With HSE06 hybrid DFT, we obtain for Fe5Co2Sn (I4/mmm) a formation energy per atom of -0.16 eV per atom.
With SCAN+rVV10, we obtain for cubic Pb3GeO (Pm-3m, cubic) a formation energy per atom of -0.18 eV per atom.
With r2SCAN meta-GGA, we obtain for NiAu2Sn4 (R-3m) a formation energy per atom of -0.09 eV per atom.
With GGA-PBEsol, we obtain for cubic V12GeAs3 (Fm-3, cubic) a volume per atom of 12.9 Å3/atom.
With r2SCAN meta-GGA, we obtain for orthorhombic LaGaAsBi (C2221, orthorhombic) (at 2 GPa) a cell length a of 4.267 Å, a b lattice parameter of 22.67 Å, a unit cell dimension c of 4.292 Å, a ρ_calc of 7.880 g/cc, an average nearest-neighbour interatomic distance of 2.852 Å and a shortest La–X distance (X in the first shell) of 3.192 Å.
Calculations on tetragonal CaCu2GeS4 (I-42m, tetragonal) with AK13 (remark: doubtful) yield a directional harmonic mean hole mass ⟨1/mh*⟩⁻¹ of 1.254 m0.
Calculations on trigonal SnMo3S2Te6 (P3m1, trigonal) with DFT-LDA (remark: doubtful: it includes the strain energy of another functional's geometry) yield a formation energy per atom of -0.34 eV per atom.
With r2SCAN meta-GGA, we obtain for NbZrInC (P-3m1) a ρ_calc of 7.566 g/cc, an average nearest-neighbour interatomic distance of 2.447 Å, a cell length a of 3.274 Å, a unit cell dimension c of 14.70 Å and an average Zr-site bond length (3 nearest neighbors) of 2.275 Å.
Calculations on Ir3Pt4Cu (P4/mmm) (on the lattice of Co3Pt4Cu) with r²SCAN+rVV10 yield an electronic density of states near the Fermi level (within about 0.2 eV) of 1.142 states/eV per atom.
Calculations on Be2ZnSe2Te (I-4m2) with SevenNet-0 (machine-learned potential) yield a volume per atom of 21.2 Å3/atom.
Calculations on trigonal ZnHgSSe (P3m1, trigonal) (-3% biaxial strain in the (10-10) plane) with HSE06 hybrid DFT yield a volume per atom of 23.8 Å3/atom.
With r²SCAN-L, we obtain for monoclinic BaZrTi2O7 (C2, monoclinic) a calculated band-gap energy of 3.87 eV.
Calculations on monoclinic K2Li2RhO4 (C2/m, monoclinic) with mTASK yield a largest single-site spin moment (m_max) of 0.631 μ_B.
With rMS-RPBEl, we obtain for triclinic PdPt3Si4 (P-1, triclinic) an electronic density of states near the Fermi level (within about 0.4 eV) of 0.245 states/eV per atom.
Calculations on rhombohedral Ru2Sb3 (R-3c, rhombohedral) with r2SCAN meta-GGA yield a formation energy per atom of -0.15 eV per atom.
Experimentally, AgCNS (C2/c) has a band gap of 3.4 eV (powder, nanostructure, diffuse reflectance). With HSE06 hybrid DFT, we obtain for orthorhombic AgCNS (+2% uniaxial strain along [001], other dimensions held) a calculated band-gap energy of 3.57 eV.
With HISS, we obtain for monoclinic C6H6IN (P21/m, monoclinic) a calculated direct band gap of 5.091 eV and a directional harmonic mean hole mass ⟨1/mh*⟩⁻¹ of 2.972 m0.
Calculations on TiW2Mo4Al (R3m) (+2% uniaxial strain along [0001]) with GGA-PBEsol yield a volume per atom of 15.4 Å3/atom.
With r2SCAN meta-GGA, we obtain for tetragonal Ta5WMn4 (P4/mmm, tetragonal) (at 12 GPa) a volume per atom of 14.1 Å3/atom.
With PBEsol+DMFT, we obtain for tetragonal TaVNi12In2 (I4/mmm, tetragonal) a calculated band-gap energy of 0.00 eV.
Calculations on tetragonal Cu5Ni4 (I4/mmm, tetragonal) with GGA-PBEsol yield a magnetization M of 0.06 Bohr magnetons per atom.
With GGA-PBEsol, we obtain for monoclinic HfZrW2C2N2 (C2/m, monoclinic) a formation energy per atom of -0.63 eV per atom.
In the lab, ZrO2 (P21/c) shows a volume of 11.72 Å³/atom (diffraction). With MACE-MPA-0 (machine-learned potential), we obtain for anatase-type ZrO2 (I41/amd) a volume per atom of 15.0 Å3/atom.
Calculations on cubic Li9NTe3 (Pm-3m, cubic) with HSEsol yield a calculated direct band gap of 2.606 eV and a median optical excitation energy of 6.004 eV.